{"compound": "tetragonal magnesium rhodium germanide (MgRh4Ge6)", "space_group": "No. 121", "system": "(001) facet, d_slab = 4.5 Å", "method": "PET-OMAD-S (machine-learned potential)", "surface energy [J/m²]": 1.44}
{"compound": "orthorhombic LaTaN2O(010) surface", "space_group": "No. 57", "system": "d_slab = 11.2 Å", "method": "TM", "conduction band minimum below the vacuum level [eV]": 3.45}
{"compound": "monoclinic Hf3Se4Te2", "space_group": "No. 12", "system": "neutral missing Hf atom (V_Hf) (next to 3 Se and 3 Te), supercell size: 27 atoms, reference: pure elements", "method": "MACE-MPA-0+D3(BJ) (machine-learned potential)", "formation energy [eV]": 4.69}
{"compound": "Zr3Pd4", "space_group": "R-3", "system": "Li substituting for Pd (site 2 of 3), 1 in 16", "method": "MACE-MPA-0 (machine-learned potential)", "substitutional energy [eV]": 1.01}
{"compound": "tetragonal Sn5As4P(100) surface", "space_group": "No. 139", "system": "d_slab = 8.0 Å", "method": "HSE06 hybrid DFT", "calculated energy gap [eV]": 0.00}
{"compound": "tetragonal francium indium oxide (FrInO2)", "space_group": "No. 122", "system": "(110) facet, d_slab = 6.7 Å", "method": "HSE06 hybrid DFT", "surface energy [J/m²]": 0.66}
{"compound": "tetragonal magnesium zinc oxide (Mg5ZnO6)", "space_group": "No. 123", "system": "substitutional Au impurity at the Zn site (Au_Zn), 1 of 4 replaced", "method": "DFT (PBEsol)", "remark": "doubtful", "net spin magnetisation per cell [μB]": 0.375, "largest on-site spin moment [μB]": 0.166}
{"compound": "tetragonal SiS2", "space_group": "No. 122", "system": "substitutional Sn impurity at the Si site (Sn_Si), 1 of 16 replaced", "method": "rev-vdW-DF2", "remark": "doubtful: it includes the strain energy of another functional's geometry", "substitutional energy [eV]": 1.26}
{"compound": "monoclinic Sr-La-Rh compound Sr2LaRh", "space_group": "No. 8", "system": "neutral Rh self-interstitial (Rh_i), simulation box of 36 atoms", "method": "DFT (PBEsol)", "remark": "doubtful: it relaxed to a cell whose proportions differ from the given one's by over 8%", "density of states N(E) averaged over approximately EF ± 0.4 eV [states/eV per atom]": 0.731}
{"compound": "monoclinic strontium nickel arsenide (SrNiAs2)", "space_group": "No. 15", "method": "DFT (PBEsol)", "density of states N(E) averaged over approximately EF ± 0.4 eV [states/eV per atom]": 0.400}
{"compound": "orthorhombic Nb-W-Mo compound NbWMo2(100) surface", "space_group": "No. 71", "system": "d_slab = 9.5 Å", "method": "r2SCAN meta-GGA", "electron work function [eV]": 4.01}
{"compound": "orthorhombic Sc-Zn-Ga-Al compound ScZnGaAl", "space_group": "No. 47", "system": "neutral Sc antisite on the Al site (Sc_Al), supercell size: 32 atoms, reference: pure elements", "method": "HSE06 hybrid DFT", "remark": "doubtful: it includes the strain energy of another functional's geometry", "formation energy [eV]": 0.69}
{"compound": "BaMg2Si2", "space_group": "I4/mmm", "system": "Al substituting for Mg, 1 in 10", "method": "DFT (PBEsol)", "substitutional energy [eV]": 0.17}
{"compound": "monoclinic Co-Pd-Ni compound Co3Pd2Ni5", "space_group": "No. 8", "system": "neutral missing Ni atom (V_Ni) (next to 4 Co and 8 Ni), simulation box of 30 atoms", "method": "r2SCAN meta-GGA", "density of states N(E) averaged over approximately EF ± 0.4 eV [states/eV per atom]": 1.015, "spin polarisation in the vicinity of the Fermi level [%]": -72.33, "net spin magnetisation per cell [μB]": 29.68, "largest on-site spin moment [μB]": 2.141}
{"compound": "tetragonal barium palladium tin phosphide (BaPd4SnP2)", "space_group": "No. 123", "system": "neutral missing Ba atom (V_Ba), simulation box of 32 atoms", "method": "optB88-vdW", "density of states N(E) averaged over approximately EF ± 0.4 eV [states/eV per atom]": 0.581}
{"compound": "tetragonal strontium gold aluminum germanide (Sr2Au4Al3Ge)", "space_group": "No. 115", "system": "neutral Al antisite on the Ge site (Al_Ge), simulation box of 40 atoms", "method": "HSE12s", "density of states N(E) averaged over approximately EF ± 0.4 eV [states/eV per atom]": 0.360}
{"compound": "inverse trirutile Cr2WO6(100) surface", "system": "d_slab = 9.1 Å", "method": "AM05", "remark": "not the ground state", "ionization energy [eV]": 5.30}
{"compound": "tetragonal Ca-Co-Sn compound CaCo2Sn2", "space_group": "No. 139", "method": "PET-OMat-S (machine-learned potential)", "Hill shear modulus [GPa]": 28.12, "E_VRH [GPa]": 74.75, "elastic constant C11 [GPa]": 109.7, "elastic constant C12 [GPa]": 43.41, "elastic constant C13 [GPa]": 59.01, "elastic constant C33 [GPa]": 117.2}
{"compound": "AsSeCl", "space_group": "C2/m", "method": "DD-r2SCANH", "calculated widest band gap in the vicinity of the Fermi level [eV]": 1.701, "calculated energy gap between occupied and unoccupied states [eV]": 1.701}
{"compound": "monoclinic SnSi3CGe3", "space_group": "No. 6", "system": "substitutional Bi impurity at the Ge site (Bi_Ge) (site 3 of 6), 1 of 12 replaced", "method": "HSE06 hybrid DFT", "substitutional energy [eV]": 1.51}
{"compound": "orthorhombic silver indium hafnium sulfide (AgInHfS4)", "space_group": "No. 74", "system": "substitutional Cd impurity at the In site (Cd_In), 1 of 4 replaced", "method": "vdW-DF2", "substitutional energy [eV]": 0.74}
{"compound": "tetragonal Zr-Ni-Cu compound Zr4NiCu", "space_group": "No. 97", "system": "substitutional Hf impurity at the Zr site (Hf_Zr), 1 of 16 replaced", "method": "HISS", "remark": "doubtful: the cells may differ in a second way, such as a distortion that only some of them made, so their differences needn't come from the stated change", "density of states N(E) averaged over approximately EF ± 0.4 eV [states/eV per atom]": 0.734}
{"compound": "rhombohedral Mg-Sc-Pd-Cu compound MgSc4PdCu2(11-20) surface", "space_group": "No. 166", "system": "d_slab = 4.7 Å", "method": "r2SCAN meta-GGA", "density of states N(E) averaged over approximately EF ± 0.2 eV [states/eV per atom]": 0.937}
{"compound": "hexagonal Hf2CSb(11-20) surface", "space_group": "No. 194", "system": "d_slab = 8.4 Å", "method": "HSE06 hybrid DFT", "density of states N(E) averaged over approximately EF ± 0.2 eV [states/eV per atom]": 0.269}
{"compound": "orthorhombic MgSiN2", "space_group": "Pna21", "system": "Be substituting for Si, 1 in 8", "method": "GW (G0W0 from r2SCAN)", "calculated widest band gap in the vicinity of the Fermi level [eV]": 3.908, "calculated energy gap between occupied and unoccupied states [eV]": 0.904, "measured": "undoped MgSiN2 (wurtzite-type superstructure, orthorhombic, Pna21): band gap 5.6 eV (powder, X-ray absorption and emission spectroscopy)"}
{"compound": "In2AlAs2Sb", "space_group": "Cm", "method": "PET-OMat-S (machine-learned potential)", "Hill shear modulus [GPa]": 25.65, "E_VRH [GPa]": 65.30, "ν_VRH": 0.273, "theoretical Vickers hardness (Hv, empirical model) [GPa]": 3.873}
{"compound": "monoclinic tin zirconium selenide (Sn2Zr3Se8)", "space_group": "No. 12", "system": "(110) facet, d_slab = 13.3 Å", "method": "HISS", "calculated energy gap [eV]": 1.52}
{"compound": "monoclinic Ga5NPAs3(010) surface", "space_group": "No. 8", "system": "d_slab = 7.6 Å", "method": "WC", "remark": "doubtful: it includes the strain energy of another functional's geometry", "surface energy [J/m²]": 0.65}
{"compound": "trigonal Mg-Y-Au compound Mg3Y2Au4(10-10) surface", "space_group": "No. 164", "system": "d_slab = 4.1 Å", "method": "MS0", "remark": "doubtful: it includes the strain energy of another functional's geometry", "surface energy [J/m²]": 1.18}
{"compound": "Ga2SeS", "space_group": "R3m", "system": "Cl substituting for Se, 1 in 7", "method": "rev-vdW-DF2", "substitutional energy [eV]": 0.77}
{"compound": "orthorhombic nickel zinc oxide (Ni4ZnO5)", "space_group": "No. 71", "method": "HSE06 hybrid DFT", "remark": "not the ground state", "calculated energy gap [eV]": 3.25}
{"compound": "trigonal SrHfB2C2(11-20) surface", "space_group": "No. 164", "system": "d_slab = 8.9 Å", "method": "DFT-LDA", "remark": "doubtful: it includes the strain energy of another functional's geometry", "surface energy [J/m²]": 1.77}